Calculated properties

ZnCaSrN2 (space group I4mm) by HSE06 hybrid DFT -> theoretical smallest valence-to-conduction band separation at the same k-point 1.75 eV, theoretical Eg (with SOC) 1.68 eV
NbLuRa2O6 (space group Fm-3m) by HSE06 hybrid DFT -> theoretical smallest valence-to-conduction band separation at the same k-point 4.54 eV, theoretical Eg (with SOC) 4.46 eV, theoretical smallest direct gap including spin–orbit coupling (SOC) 4.52 eV
KFeS2O8 (space group C2/m) by GW (G0W0@r2SCAN) -> theoretical smallest valence-to-conduction band separation at the same k-point 4.36 eV, theoretical Eg (with SOC) 4.28 eV, quasiparticle renormalization factor Z at the VBM 0.72, QP renormalization factor Z_CBM 0.63
C6H7ClCoN2O3 (space group P21/c) by r2SCAN+rVV10 -> theoretical smallest valence-to-conduction band separation at the same k-point 1.51 eV
C11H16Cl2N2O2Zn (space group P-1) by r2SCAN+rVV10 -> theoretical smallest valence-to-conduction band separation at the same k-point 2.76 eV
In2HgCu2S5 (space group Cm) by HSE06 hybrid DFT -> theoretical smallest valence-to-conduction band separation at the same k-point 0.75 eV, theoretical Eg (with SOC) 0.74 eV, theoretical smallest direct gap including spin–orbit coupling (SOC) 0.74 eV
NpRhSrO6 (space group P-31c) by r2SCAN meta-GGA -> theoretical smallest valence-to-conduction band separation at the same k-point 0.30 eV, theoretical Eg (with SOC) 0.18 eV
V4O3F9 (space group P1) by HSE06 hybrid DFT -> theoretical smallest valence-to-conduction band separation at the same k-point 2.72 eV
PuMnRbBr6 (space group P-31c) by HSE06 hybrid DFT -> theoretical smallest valence-to-conduction band separation at the same k-point 3.48 eV
grandidierite (MgAl3SiO9B) by HSE06 hybrid DFT -> theoretical smallest valence-to-conduction band separation at the same k-point 6.75 eV, theoretical Eg (with SOC) 6.75 eV
PtCuCl4 (space group C2/c) by HSE06 hybrid DFT -> theoretical smallest valence-to-conduction band separation at the same k-point 1.65 eV
C16H12Cl3NO4 (space group P1) by r2SCAN+rVV10 -> theoretical smallest valence-to-conduction band separation at the same k-point 2.35 eV
C16H18O2 (space group C2/c) by HSE06 hybrid DFT -> theoretical smallest valence-to-conduction band separation at the same k-point 4.56 eV, theoretical Eg (with SOC) 4.54 eV
YCl3 (space group P-31c) by HSE06 hybrid DFT -> theoretical smallest valence-to-conduction band separation at the same k-point 6.28 eV, theoretical Eg (with SOC) 6.03 eV
MoOF (space group C2/m) by HSE06 hybrid DFT -> theoretical smallest valence-to-conduction band separation at the same k-point 2.82 eV
Cs2Rb3AgCl6 (space group C2/m) by HSE06 hybrid DFT -> theoretical smallest valence-to-conduction band separation at the same k-point 4.73 eV, theoretical Eg (with SOC) 4.66 eV
TiMnBa2O6 (space group Fm-3m) by HSE06 hybrid DFT -> theoretical smallest valence-to-conduction band separation at the same k-point 2.82 eV
Rb2CeAcS4 (space group P2/m) by HSE06 hybrid DFT -> theoretical smallest valence-to-conduction band separation at the same k-point 3.19 eV
BaSb2B2O7 (space group R32) by r2SCAN meta-GGA -> theoretical smallest valence-to-conduction band separation at the same k-point 3.47 eV, theoretical Eg (with SOC) 2.95 eV
IrMnLi4O6 (space group C2) by HSE06 hybrid DFT -> theoretical smallest valence-to-conduction band separation at the same k-point 1.61 eV
NpKI6 (space group C2/m) by HSE06 hybrid DFT -> theoretical smallest valence-to-conduction band separation at the same k-point 0.57 eV
PtHo7I12 (space group R-3) by HSE06 hybrid DFT (remark: 4f levels left out) -> theoretical smallest valence-to-conduction band separation at the same k-point 0.55 eV, theoretical Eg (with SOC) 0.47 eV
C10H6N4O4S2 (space group P21/c) by HSE06 hybrid DFT -> theoretical smallest valence-to-conduction band separation at the same k-point 2.10 eV, theoretical Eg (with SOC) 2.10 eV
Cu2SiS3 (space group Cmc21) by HSE06 hybrid DFT -> theoretical smallest valence-to-conduction band separation at the same k-point 2.63 eV, theoretical Eg (with SOC) 2.37 eV [expt.: Cu2SiS3 (Cc): band gap = 2.56 eV (powder)]